rock-salt CaO: calculated and measured properties

Bulk modulus
- calculated, PBE0: 115 GPa
- calculated, LAK: 116 GPa
- calculated, PBEsol: 115.8 GPa
- calculated, PBE: 105.8 GPa
- calculated, PBEsol, Reuss's bound at 300 K, on the crystal relaxed again in that: 109 GPa
- calculated, revPBE+D3(BJ): 110.8 GPa
- calculated, r2SCANh: 119 GPa
- calculated, revTPSS: 110 GPa
- calculated, optB86b-vdW: 114 GPa
- calculated, LDA: 129.2 GPa
- calculated, rigid-ion Morse (force field): 120.1 GPa
- calculated, r2SCAN+U: 117 GPa
- calculated, HSE06: 114.7 GPa
- calculated, MACE-MPA-0+D3(BJ) (machine-learned potential): 112.9 GPa
- measured: 111 GPa (halite, static compression)

Direct gap
- calculated, HSE06: 5.73 eV
- calculated, r2SCAN+D3: 4.57 eV
- calculated, r2SCAN0, on the r2SCAN structure: 6.85 eV
- calculated, PBE+D4: 3.97 eV
- calculated, GW (G0W0 from PBEsol): 6.23 eV
- calculated, GW (G0W0 from HSE06): 7.12 eV
- calculated, HSEsol: 5.63 eV
- calculated, r2SCAN: 4.58 eV
- calculated, mTASK: 6.14 eV
- calculated, GW (G0W0 from LDA): 6.56 eV
- calculated, DD-RSH-CAM, on the r2SCAN structure: 7.50 eV
- calculated, PBE: 4.03 eV
- calculated, PBE0: 6.48 eV
- calculated, GW (G0W0 from PBE): 6.34 eV
- measured: 6.88 eV (smallest direct gap, NaCl type, single crystal, 2 K, direct gap at X point)
- measured: 7.08 eV (smallest direct gap, assigned to Γ though others put the least direct gap at X, at an unstated temperature)

Volume
- calculated, PBEsol+D4: 13.4 Å³/atom
- calculated, r2SCAN: 13.78 Å³/atom
- calculated, HSE06: 13.81 Å³/atom
- calculated, PW91: 14.09 Å³/atom
- calculated, r2SCAN+D3(BJ)-ATM: 13.64 Å³/atom
- calculated, vdW-DF3-opt1: 13.53 Å³/atom
- calculated, AFQMC: 13.88 Å³/atom
- calculated, LDA: 13.1 Å³/atom
- calculated, PBE: 14.1 Å³/atom
- calculated, PBEsol: 13.55 Å³/atom
- calculated, PET-OMat-S (machine-learned potential): 14.17 Å³/atom
- calculated, TM: 13.93 Å³/atom
- calculated, PBEsol0: 13.52 Å³/atom
- calculated, rSCAN: 13.78 Å³/atom
- measured: 13.97 Å³/atom (293 K, diffraction)
- measured: 13.94 Å³/atom (298 K, diffraction)
- measured: 13.92 Å³/atom (298 K, diffraction)
- measured: 13.95 Å³/atom (298 K, diffraction)

Longitudinal speed of sound
- calculated, HSE06: 8.115 km/s
- calculated, rigid-ion Morse (force field): 7.797 km/s
- calculated, rVV10: 8.08 km/s
- calculated, PBEsol: 8.067 km/s
- calculated, r2SCAN+D4: 8.22 km/s
- calculated, PET-OMat-S (machine-learned potential): 7.883 km/s
- calculated, r2SCAN: 8.226 km/s
- calculated, optPBE-vdW: 7.986 km/s
- calculated, PBE: 7.882 km/s
- calculated, r2SCAN+rVV10: 8.25 km/s
- calculated, LDA: 8.294 km/s
- calculated, revPBE: 7.68 km/s
- calculated, optB86b-vdW: 8.06 km/s
- calculated, rev-vdW-DF2: 8.03 km/s
- measured: 8.12 km/s (298 K)
- measured: 7.933 km/s (rock salt, 273 K, Hill average of single-crystal constants, ultrasonic pulse)

C44
- calculated, HSE06: 81 GPa
- calculated, r2SCAN+D3(BJ): 78.88 GPa
- calculated, LDA: 79.79 GPa
- calculated, r2SCAN: 78.56 GPa
- calculated, SCAN: 79.7 GPa
- calculated, revPBE+D3(BJ): 74.2 GPa
- calculated, PBEsol: 76.74 GPa
- calculated, PBE: 75.7 GPa
- calculated, PET-OMat-S (machine-learned potential): 72.22 GPa
- calculated, r2SCAN+D3: 79.6 GPa
- calculated, BEEF-vdW: 76.2 GPa
- calculated, rVV10: 76.4 GPa
- calculated, PET-OMAD-S (machine-learned potential): 73.12 GPa
- calculated, PBE0: 81 GPa
- measured: 83 GPa
- measured: 81 GPa (single crystal, single-crystal ultrasonics)
- measured: 80.6 GPa (298 K, quoted from Dragoo and Spain)

Grüneisen parameter at 300 K
- calculated, PBE: 1.651
- calculated, LDA: 1.552
- calculated, PBEsol: 1.599
- calculated, first-order quasi-harmonic phonons in HSE06 (with r2SCAN's k-mesh correction): 1.6
- calculated, r2SCAN: 1.544
- calculated, r2SCAN, quasi-harmonic to first order: 1.57
- calculated, PET-OMAD-S (machine-learned potential): 1.525
- measured: 1.19 (lime, 298 K)
- measured: 1.35 (300 K)

Melting point
- calculated, r2SCAN: 2953 K
- measured: 2898 °C, or 3171 K (cubic)
- measured: 2927 °C, or 3200 K (lime)
- measured: 2886 K (handbook value)
- measured: 3183 K

Thermal expansion at 300 K
- calculated, r2SCAN, quasi-harmonic to first order: 11.57 10⁻⁶/K
- calculated, fully quasi-harmonic phonons in HSE06 (with r2SCAN's k-mesh correction): 12.7 10⁻⁶/K
- calculated, first-order quasi-harmonic phonons in HSE06 (with r2SCAN's k-mesh correction): 12 10⁻⁶/K
- calculated, r2SCAN: 11.6 10⁻⁶/K
- calculated, LDA: 10.58 10⁻⁶/K
- calculated, PBEsol: 11.82 10⁻⁶/K
- calculated, PET-OMAD-S (machine-learned potential): 12.01 10⁻⁶/K
- calculated, PBE: 13.05 10⁻⁶/K
- measured: 13 10⁻⁶/K (ceramic, 298 to 673 K, 96.3% dense)
- measured: 13.8 10⁻⁶/K (cubic, 293 to 1273 K)
- measured: 12.6 10⁻⁶/K (cubic)